DFT results

We ran PET-OMAD-S (machine-learned potential) on B2 LuZn (Pm-3m) and found that its polycrystalline P-wave velocity is 3.521 km/s, its v<sub>t</sub> (polycrystal) is 1.933 km/s and its Debye temperature from elastic wave velocities is 236.0 K.
When BiLaO<sub>6</sub>Sc<sub>2</sub> (R3) is calculated with PBEsol, the orientationally averaged effective hole mass (harmonic average) is 9.106 m₀, the Hill shear modulus is 64.63 GPa, the Young's modulus (Voigt–Reuss–Hill average) is 165.6 GPa, the elastic stiffness coefficient c<sub>11</sub> is 258.7 GPa and the elastic stiffness coefficient c<sub>12</sub> is 127.1 GPa.
We ran HSE06 on Bi<sub>2</sub>Se<sub>2</sub>Te (Immm) and found that its theoretical minimum vertical band gap is 0.893 eV. Experimentally, Bi2Se2Te (alloy, R-3m) has a band gap of 0.25 eV (ARPES at 10-80 K).
When GaO<sub>8</sub>PV<sub>2</sub> (C2/m) is calculated with HSE06, the net spin moment is 0.2 μB/atom.
We ran TM on GaInV<sub>10</sub> (C2/m) (under biaxial strain of +2% in the (100) plane) and found that its density of states within about 0.4 eV of the Fermi energy is 1.098 states/eV per atom, its E<sub>strained</sub> − E<sub>unstrained</sub> is 10.08 meV atom⁻¹ and its mean biaxial stress (tension positive) is 5.288 GPa.
We ran HSE06 on BaZrS3 (Pm-3m) and found that its theoretical minimum vertical band gap is 1.649 eV. In the lab, BaZrS3 (perovskite, Pnma) shows a band gap of 1.73 eV (direct, UV-Vis and photoluminescence).
When AlB2-type YB2 (P6/mmm) is calculated with rev-vdW-DF2, the formation energy from the elements is -0.6 eV atom⁻¹.
We ran PET-OMat-S (machine-learned potential) on CaSn2 (P-3m1) (+3% uniaxial strain along [11-20]) and found that its minimum optical phonon frequency ω<sub>min</sub> at the Γ point (imaginary modes negative) is 118.7 1/cm.
We ran r2SCAN+rVV10 on Hf2PdTe3Se3 (R3) (remark: doubtful: the gap is so narrow that the bands may be inverted) and found that its CBM effective mass is 0.53 m₀.
When HfS<sub>4</sub>Se<sub>6</sub>Ti<sub>4</sub> (P3m1) (uniaxial [1-100] strain of -3.6%) is calculated with optB88-vdW, the density of states within about 0.4 eV of the Fermi energy is 0.324 states/eV per atom.
We ran HSE03 on C54 titanium digermanide (Fddd) (under biaxial strain of -1% in the (001) plane) (remark: without LO-TO splitting) and found that its ω<sub>max</sub>(Γ) is 319 1/cm.
When Ag<sub>2</sub>CaSi<sub>4</sub>SrZn<sub>2</sub> (C222) is calculated with MACE-MPA-0 (machine-learned potential), the bulk modulus B<sub>0</sub> is 66 GPa.